Computed values

Formula & Space group & System & measured & Functional & Remark & Result \\
\hline
SiO2 & - & (001) film, about 9 Å thick, with S for the outermost O & - & PBE & - & calculated band gap 2.94 eV \\
2H-WSe2 & - & As dopant on a Se site (As_Se), +4.5% biaxial strain in the (0001) plane, 1/16 doping & - & LDA & doubtful: it includes the strain energy of another functional's geometry & energy of substitution 1.38 eV \\
tetragonal SrZn2Ag(110) slab & P4/mmm, #123 & d_slab = 9.7 Å & - & RPBE & doubtful: it includes the strain energy of another functional's geometry & specific surface energy 0.04 J/m2 \\
rhombohedral Ti3AlC & R-3m, #166 & P dopant on a C site (P_C), site fraction 1/7 & - & r2SCAN & - & lattice parameter a 5.959 Å; c-axis lattice parameter 7.301 Å; mean distance between the dopant and its 6 nearest neighbours 2.265 Å; ΔV/V (per-atom volumes) 3.444 % \\
InGaO3 & R3c & neutral O interstitial, 40-atom cell, from the pure elements & - & r2SCAN & - & formation energy 2.24 eV \\
monoclinic SnSi3O8 & C2, #5 & - & - & r2SCAN & - & mean atomic volume 15.1 A^3/atom \\
orthorhombic TaNb2N3 & Amm2, #38 & - & - & r2SCAN & - & N(E) within ~0.4 eV of EF 0.108 states/eV per atom \\
hexagonal Ge3Si3N8 & P-6, #174 & neutral H interstitial (H_i), 28-atom supercell, elemental reference states & - & WC & doubtful: it includes the strain energy of another functional's geometry & formation energy 2.45 eV \\
Ta2W2GeSi7 & Imm2 & neutral Si vacancy (site 2 of 7), 24-atom cell & - & PBE & - & mean outward NN displacement Δr around the defect 0.000 Å; maximum host-atom displacement Δr_max 0.107 Å \\
monoclinic Li2ZrO3 & C2/c & - & static permittivity 14.1 (powder, microwave dielectric measurement) & PBEsol & - & static dielectric constant ε0 27.6 \\
trigonal AuCuSb2(10-10) slab & P-3m1, #164 & d_slab = 15.1 Å & - & PBEsol & doubtful: it includes the strain energy of another functional's geometry & specific surface energy 0.61 J/m2 \\
CuAl2-type AgIn2(101) slab & - & d_slab = 4.3 Å & - & PBEsol & - & E_vac − EF 4.22 eV \\
hexagonal MgZnSe2 & P63mc, #186 & - & - & HSE06 & - & calculated band gap 2.64 eV \\
alpha-LiAlO2 & - & - & - & HSE06@PBE & - & calculated band gap 8.32 eV \\
monoclinic Mo4S6TeSe & Cm, #8 & neutral Se-on-S antisite (Se_S) (site 4 of 6), 24-atom supercell, elemental reference states & - & PET-OMat-S+D3(BJ) (machine-learned potential) & - & formation energy 0.43 eV \\
hexagonal CdZnPF & P-6m2, #187 & - & - & PBEsol & - & ΔEf -0.87 eV/atom \\
orthorhombic Si2C & Imm2, #44 & neutral Si vacancy (V_Si) (next to 4 Si), 30-atom simulation cell, Si-rich chemical potentials & - & AM05 & doubtful: it includes the strain energy of another functional's geometry & formation energy 0.83 eV \\
GeSiP2 & - & Se dopant on a P site (Se_P) (site 5 of 6) in a sheet, x_Se = 16.7% & - & PBE+D3 & doubtful & E_vac − EF 4.14 eV \\
NbSi2C3 & Cmc21 & - & - & MACE-MPA-0 (machine-learned potential) & - & bulk modulus B 162 GPa \\
Mo2S2SeTe & P3m1 & - & - & PBE+D3(BJ) & - & lattice parameter a 3.261 Å; c-axis lattice parameter 12.55 Å \\
CoCuAl2 & - & slab model of the (110) surface, thickness t ≈ 10 Å & - & PBE & - & net spin moment 0.08 μ_B/atom \\
MgSnZn4O6 & Cm & - & - & HSE06 & doubtful: it includes the strain energy of another functional's geometry & E_mix (ref. MgZn2O3 and SnZn2O3, both Cm) 33.19 meV atom⁻¹ \\
RuNi & - & slab model of the (101) surface, t_film ≈ 8 Å, surface ∥ parent {111}_cubic & - & LDA & - & E_vac − EF 5.49 eV \\
tetragonal Cs2ClBr & P4/mmm, #123 & neutral Cl-on-Br antisite (Cl_Br), 32-atom supercell, elemental reference states & - & LDA & doubtful: it includes the strain energy of another functional's geometry & formation energy -0.01 eV \\